DFT results

* vacancy-ordered double perovskite Rb2TiCl6 in Fm-3m, (111) surface, 5.9 Å film: WC calculated smallest valence-to-conduction band gap at the same k-point 2.275 eV
* V-Pt-Ni compound VPtNi in #44: PBEsol DOS near E_F (about ±0.2 eV) 0.836 states/eV per atom, Fermi velocity averaged over the Fermi surface 3.468 10⁵ m/s
* Al3P2Sb in #44: PET-MAD-S 1.6+D3(BJ) (machine-learned potential) volume 23 A^3/atom
* wurtzite MgTe, (10-10) facet, 15.8 Å slab: HSE06@PBE E_vac − E_VBM 6.3 eV
* Sb2SSeI2 in Pmc21, Bi substituting for Se, 1 in 4: PBE+D3(BJ) lattice parameter a 4.098 Å, b-axis length 10.28 Å, length of lattice vector c 8.649 Å, average distance from the impurity site to the 3 nearest atoms 3.009 Å, ΔV_atom/V_atom 1.706 %
* Mg-Li-Bi compound MgLiBi in #216, (110) facet, 9.2 Å slab: BLYP (remark: doubtful: the cells may differ in a second way, such as a distortion that only some of them made, so their differences needn't come from the stated change) E_vac − E_VBM 3.6 eV
* tungsten molybdenum telluride (WMoTe4), As replacing Te (site 4 of 4) in a sheet, 6.25% As doping: PBEsol vacuum work function 4.4 eV
* rocksalt ScN in #225, (110) facet, 8.0 Å slab: PBE average nearest-neighbor distance 2.161 Å, z_max − z_min of the slab's atomic positions 6.200 Å, closest atom–atom distance 2.129 Å
* trigonal Te in #152, (10-11) facet, 9.5 Å slab: PBEsol surface energy σ 0.2 J m-2
* tungsten vanadium sulfide (WVS4) in #59: optB88-vdW volume 18 A^3/atom
* Ta-Nb compound Ta3Nb in #225: PET-MAD-S 1.6 (machine-learned potential) incompressibility 127 GPa
* CuInO2 in P3m1, (11-20) surface, 8.6 Å film: revPBE+D3(BJ) (remark: doubtful: it includes the strain energy of another functional's geometry) surface energy σ 0.9 J m-2
* PtAuIn4 in R-3m, (11-20) surface, 7.0 Å film: r2SCAN vacuum work function 4.3 eV
* Ta3TiC4 in Pm-3m, neutral Ti-on-Ta antisite, 32-atom cell: PBE (remark: doubtful) DOS near E_F (about ±0.4 eV) 0.318 states/eV per atom
* Hf2TaC3 in Immm, (001) surface, 14.5 Å film: rev-vdW-DF2 vacuum work function 3.6 eV
* cobalt hafnium zirconium silicide (Co4HfZrSi4) in #65: PBE DOS near E_F (about ±0.4 eV) 0.583 states/eV per atom, formation energy referenced to the I4/mmm phases of Co2HfSi2 and Co2ZrSi2 0.248 meV/atom
* Bi2O2Se in #139: PBE+D3(BJ) (remark: doubtful: it includes the strain energy of another functional's geometry) E_f -1.0 eV atom⁻¹; vs measured: formation enthalpy = -438 kJ/mol (give or take 0.035, at 298 K, from decomposition pressures)
* barium strontium niobium oxide (BaSrNb2O6) in #123, neutral missing O atom (site 3 of 3), 30-site supercell, all Δμ = 0 relative to the elemental phases: r2SCAN (remark: doubtful: it includes the strain energy of another functional's geometry) E_form 6.5 eV
* Al6P3Sb2As in #5, neutral P on the Sb site, 36-atom supercell: PBE average outward breathing displacement of the defect's nearest neighbours -0.211 Å, largest host-atom relaxation distance 0.223 Å
* NbGaS2Se2 in #6, isolated sheet, 1L nanosheet: PBE+D3(BJ) average nearest-neighbor distance 2.436 Å, thickness t measured between outermost atomic centres 3.150 Å, lattice parameter a 3.415 Å, b-axis length 6.454 Å
* Ga2SeS in #160, isolated sheet, 1L nanosheet: HSE06@PBE (remark: doubtful) E_vac − E_VBM 6.4 eV
* copper antimonide (Cu2Sb), thin (100)-oriented layer, about 8 Å thick, with silver in place of the outermost copper: PBE vacuum work function 4.4 eV
* ZnWO4 in P2/c, (001) surface, 5.0 Å film: vdW-DF calculated smallest valence-to-conduction band gap at the same k-point 3.764 eV
* ZnCd4S3Se2 in #8: r2SCAN lattice parameter a 7.189 Å, b-axis length 4.151 Å, length of lattice vector c 17.30 Å